Computed values

3C-silicon carbide [F-43m], at a pressure of 20 GPa; PBEsol; incompressibility: 295 GPa; vs measured: SiC (cubic, F-43m) at ambient pressure: bulk modulus 225 GPa
TaRb3O8 [I-42m]; PBEsol; incompressibility: 32 GPa
CuAu-ordered AlGaN2; PBEsol; incompressibility: 195 GPa
AlPSe4 [I-4]; PET-OMat-S (machine-learned potential); incompressibility: 15 GPa
CaMg2P2 [P-3m1]; PBEsol; incompressibility: 60 GPa
B2 AgSc [Pm-3m]; PET-MAD-S 1.6 (machine-learned potential); incompressibility: 78 GPa
HgCdSeTe [P3m1]; LDA; incompressibility: 54 GPa
TiAg3 [P4/mmm]; PBEsol; incompressibility: 122 GPa
InScN2 [P4/mmm]; r²SCAN; incompressibility: 198 GPa
NbKS2 [P63/mmc]; PET-OMAD-S (machine-learned potential); incompressibility: 75 GPa
Ag3Ca [Pm-3m]; PET-OMAD-S (machine-learned potential); incompressibility: 65 GPa
silver gallium telluride [I-42d]; PBEsol; incompressibility: 49 GPa; vs measured: bulk modulus 41.2 GPa (by x-ray diffraction under pressure, on a powder)
rock-salt scandium arsenide; PET-OMAD-S (machine-learned potential); incompressibility: 89 GPa
Hg2SeS [P-4m2]; PBEsol; incompressibility: 55 GPa
RbTlO2 [R-3m]; PBEsol; incompressibility: 81 GPa
TiNbB [P3m1]; PBEsol; incompressibility: 146 GPa